| Crystal | Space group | Case | Theory | Remark | Result | observed |
|---|---|---|---|---|---|---|
| half-Heusler LuNiSb | F-43m | at 12 GPa | r²SCAN | - | lowest zone-center optical phonon frequency (negative if imaginary) 185.8 cm^-1; orientation-averaged phonon thermal conductivity at room temperature 20.75 W/mK; κ_l,avg (300 K, no isotope scattering) 21.12 W/mK | LuNiSb (F-43m) at ambient pressure: thermal conductivity = 5.9 W/(m K) (polycrystal, 300 K, less the electrons' part, laser flash) |
| NbHfS4 | P-6m2 | - | HSE06+D3(BJ) | - | formation energy per atom -1.42 eV per atom | - |
| Cd4Hg2S4TeSe | P1 | ε_biax = +3% in the (001) plane | r²SCAN | without LO-TO splitting | highest-frequency Γ mode without LO–TO splitting 269 cm^-1 | - |
| LiAgGa2Se4 | I-42m | - | PBEsol | - | formation energy per atom -0.63 eV per atom | - |
| Ca3SbBr2Cl | P4/mmm | - | r²SCAN | - | m_e* 0.42 mₑ | - |
| W3Ti | Ama2 | - | r²SCAN | - | calculated density 15.45 g/cc; avg. NN distance r_NN 2.592 Å; cell parameter a 5.083 Å; cell length b 7.130 Å; c-axis lattice parameter 7.110 Å; mean Ti-site bond distance (CN = 14) 2.935 Å | - |
| NbRu3 | P63/mmc | - | r²SCAN | - | formation energy per atom -0.14 eV per atom | - |
| Al5P2AsN2 | I-4m2 | under an applied pressure of 1.5 GPa | HSE06 | - | calculated energy gap 1.82 eV | - |
| Ga2Al3PBi4 | R3m | constrained to the Ga2Al3PSb4 lattice | PBEsol | - | density of states within about 0.2 eV of the Fermi energy 0.086 states/eV per atom | - |
| Cd2Ge2BiAs3 | C2 | - | r²SCAN | - | formation energy per atom -0.06 eV per atom | - |
| TaFeNiAl | F-43m | - | HSE06 | without LO-TO splitting | highest-frequency Γ mode without LO–TO splitting 316 cm^-1 | - |
| Ga4P2AsSb | P3m1 | uniaxial strain ∥ [1-100]: +1% | PBEsol | - | volume per atom 22.8 Å³ per atom | - |
| KLi2F3 | Immm | - | PBEsol | - | ε(0) 8.0 | - |
| Hf2ZrTi3N6 | C2/m | under an applied pressure of 12 GPa | HSE06 | - | volume per atom 10.1 Å³ per atom | - |
| LiCuAl2Se4 | I-4 | - | r²SCAN | - | volume per atom 22.2 Å³ per atom | - |
| Cd6S4SeTe | P3m1 | - | LC-ωPBE | - | calculated energy gap 5.27 eV | - |
| PbS | P21/m | at 6 GPa | HSE06 | - | calculated energy gap 0.77 eV | PbS (Fm-3m) at ambient pressure: band gap = 0.41 eV (powder, diffuse reflectance) |
| strontium zincate (SrZnO2) | R-3m | under an applied pressure of 6 GPa | r²SCAN | - | lowest zone-center optical phonon frequency (negative if imaginary) 116.3 cm^-1 | - |
| ScIn2AlN4 | I-4 | - | PBEsol on HSE06 bands+SOC | - | directionally averaged electron mobility at room temperature 425.1 cm²/(V s); μ_n (⊥ c, T = 300 K) 445.9 cm²/(V s); electron mobility μ_e in the c direction at room temperature 383.6 cm²/(V s) | - |
| BaNiZn | P-6m2 | - | SG4 | - | lowest zone-center optical phonon frequency (negative if imaginary) 93.20 cm^-1 | - |
| BaRaCaWO6 | F-43m | - | PBEsol+D3(BJ) | - | ε(0) 31.2 | - |
| W2VC2Si | Cm | - | r²SCAN+D3(BJ) | - | density of states within about 0.2 eV of the Fermi energy 0.499 states/eV per atom | - |
| Rb2Cd2SSe2 | C2/m | - | r²SCAN | - | cell parameter a 14.38 Å; cell length b 4.375 Å; c-axis lattice parameter 8.370 Å; calculated density 4.401 g/cc; avg. NN distance r_NN 2.761 Å; conventional unit-cell parameter β 122.9 ° | - |
| ZnSc3Ru2 | P4/mmm | - | vdW-DF2 | - | formation energy per atom -0.63 eV per atom | - |